Calculations on ordered RbTa0.5Nb0.5O3 (P4/mmm) with LDA (remark: doubtful) yield a conduction-band effective mass of 0.39 m0.

Calculations on AlBN2 (Pmc21) (+2% uniaxial deformation along [100]) with LDA yield a conduction-band effective mass of 0.67 m0.

With LDA, we obtain for MgAl2HfO6 (R32) a conduction-band effective mass of 0.50 m0.

Calculations on ScCu2InO4 (scandium copper indium oxide) (P-3m1) with PBE yield a conduction-band effective mass of 0.48 m0.

Calculations on Mg5PbS3Se3 (Cm) (under an applied pressure of 8 GPa) with r²SCAN yield a conduction-band effective mass of 1.03 m0.

Calculations on Ta2NbVO10 (tantalum niobium vanadium oxide) (Pm) with PBE yield a conduction-band effective mass of 0.67 m0.

With PBE, we obtain for a free-standing 2D crystal of MoS2 (molybdenum sulfide) (+3% uniaxial strain along the shortest lattice vector, other dimensions fixed) a conduction-band effective mass of 0.42 m0.

With PBE+D3(BJ), we obtain for ordered WSe1.5Te0.5 (Imm2) (-1.5% biaxial strain parallel to (010)) (remark: doubtful) a conduction-band effective mass of 0.40 m0.

With rSCAN, we obtain for MgO (magnesium oxide) (+1.5% uniaxial deformation along [111]) a conduction-band effective mass of 0.34 m0.

With PBE, we obtain for Sr2ZnS3 (strontium zinc sulfide) (Pnma) (+1.2% biaxial strain parallel to (001)) a conduction-band effective mass of 0.37 m0.

In the lab, InSe (R3m) shows an electron mass of 0.124 m_e (layered, single crystal, in the basal plane, 4 K, oscillatory magnetoabsorption with nonparabolicity fit). With PBE+D3(BJ), we obtain for 3R-InSe a conduction-band effective mass of 0.06 m0.

With r²SCAN, we obtain for KLuS2 (potassium lutetium sulfide) (R-3m) (under an applied pressure of 2 GPa) a conduction-band effective mass of 0.50 m0.

Calculations on Hf3Si3N8 (R3) (strained +2.25% in shear between [0001] and [1-100]) with revPBE (remark: doubtful) yield a conduction-band effective mass of 1.01 m0.

Calculations on CuSbF4 (R-3m) with LDA yield a conduction-band effective mass of 0.94 m0.

With TPSS, we obtain for ordered Si0.5Sn0.25Ge0.25O2 (Cmm2) a conduction-band effective mass of 0.30 m0.

With PBE+D3(BJ), we obtain for W2MoS6 (tungsten molybdenum sulfide) (Cm) (+1.2% biaxial strain parallel to (001)) (remark: doubtful) a conduction-band effective mass of 0.62 m0.